Compound; Space group; Case; Method; Remark; Result; expt.
Ba2ZrSnO6; P4/mmm; -; WC; -; mean electron effective mass 0.30 electron masses; -
ordered Mg0.5Zn0.5Se; R3m; +1.5% biaxial strain in the (0001) plane; LDA; without LO-TO splitting; highest zone-center phonon frequency 296 cm⁻¹; -
ZnAl7; P4/mmm; -; PBEsol; -; lowest optical phonon at the zone centre (negative if imaginary) 108.2 cm⁻¹; -
Mn3SnC; Pm-3m; -1% biaxial strain in the (001) plane; LDA; -; "density of states within about 0.2 eV of the Fermi level 0.805 states/eV per atom; spin polarisation near the Fermi level -38.27 %; largest spin moment on one atom 0.967 μB"; unstrained Mn3SnC (cubic antiperovskite, Pm-3m): ordered moment 2.4 μB (powder, for Mn, neutron diffraction)
ordered AgGa0.5Al0.5S2; I-4; -; HSE06@PBE; -; theoretical smallest direct gap 2.525 eV; -
ordered AgTa0.5Nb0.5O3; R3; -; SevenNet-0 (machine-learned potential); -; "shear modulus (Hill average) 19.24 GPa; Young's modulus (Hill average) 54.88 GPa; elastic constant C11 176.3 GPa; elastic constant C12 112.7 GPa; elastic constant C13 91.06 GPa; elastic constant C33 174.8 GPa"; -
ordered Hf0.5Zr0.5O2; P-4m2; +2.4% biaxial strain in the (001) plane, other dimensions held; PET-OMAD-S (machine-learned potential); -; "energy relative to the unstrained cell 22.09 meV/atom; mean in-plane stress, positive in tension 12.86 GPa"; -
Ca2SnPCl3; P4/mmm; -; PET-MAD-S 1.6 (machine-learned potential); -; formation energy -1.8 eV per atom; -
IrPtO4; Cmmm; +2% uniaxial strain along [100], other dimensions held; PBE; -; theoretical band gap 0.0 eV; -
Cr2CN; P-6m2; -4.5% uniaxial strain along [0001]; PBE; -; mean transverse strain 1.267 %; -
anduoite (ruthenium diarsenide); -; +1.6% biaxial strain in the (001) plane; PBEsol; -; volume 17 Å³ per atom; unstrained RuAs2 (Pnnm): volume 16.61 Å³/atom (diffraction)
Hf3GeO8; Pmmm; -; r2SCAN; -; hole mass (harmonic mean over directions) 1.997 m_e; -
indium monosulfide (InS); Pnnm; -; PBE; without LO-TO splitting; highest zone-center phonon frequency 319 cm⁻¹; highest zone-centre phonon 317.6 cm⁻¹ (single crystal, 300 K, Raman scattering)
Si2GeO6; C222; -; PBE+D3(BJ); -; theoretical band gap 4.7 eV; -
Ga4Te3Se; P3m1; -; PBE+D3(BJ); -; "shear modulus (Hill average) 17.40 GPa; Young's modulus (Hill average) 43.28 GPa; elastic constant C11 75.21 GPa; elastic constant C12 19.38 GPa; elastic constant C13 10.97 GPa"; -
tetragonal calcium titanium oxide perovskite; -; -1.2% biaxial strain in the (001) plane; r2SCAN; -; theoretical smallest direct gap 2.825 eV; unstrained CaTiO3 (orthorhombic perovskite, Pnma): smallest direct gap 3.5 eV (Gamma-Gamma, approximate)